| compound | symmetry | theory | result | lab value |
|---|---|---|---|---|
| Ruddlesden–Popper Cs2SnI2Cl2 | - | r2SCAN+rVV10 | in-plane (ab) electron effective mass 0.25 mₑ; me* along c 2.8 mₑ | - |
| Mg3Ru3Ga2B | P-62m, hexagonal | r²SCAN | interband imaginary permittivity ε″ at 3 eV 16; interband imaginary permittivity ε″ at 5 eV 7.6 | - |
| CuSeF6 | P-1, triclinic | r²SCAN | second-order elastic constant C44 30.6 GPa; second-order elastic constant C55 33.4 GPa; second-order elastic constant C66 23.6 GPa; second-order elastic constant C14 14.7 GPa; second-order elastic constant C15 0.4 GPa; second-order elastic constant C16 3.8 GPa | - |
| C12H7NO3 | P-1, triclinic | r2SCAN+rVV10 | CBM effective mass 5.40 mₑ | - |
| Sc2PdAgGa4 | Amm2, orthorhombic | r²SCAN | Ga 4s orbital occupancy per atom 1.1; band center ε_4s − EF of occupied Ga states -7.03 eV; Ga 4p orbital occupancy per atom 2.4; band center ε_4p − EF of occupied Ga states -3.31 eV | - |
| Nb2WTe6 | C2/m, monoclinic | HSE | calculated band-gap energy (incl. SOC) 0.00 eV | - |
| CuRe2O8 | P-1 | r2SCAN+U+rVV10 | volume magnetization μ0M 0.070 T | CuRe2O8 (C2/m): saturation moment per atom 0.09091 μB (powder, 2 K, VSM M-H curve to 9 T) |
| La2HCl3 | C2/m, monoclinic | r2SCAN+rVV10 | volume per atom 26 A^3/atom | - |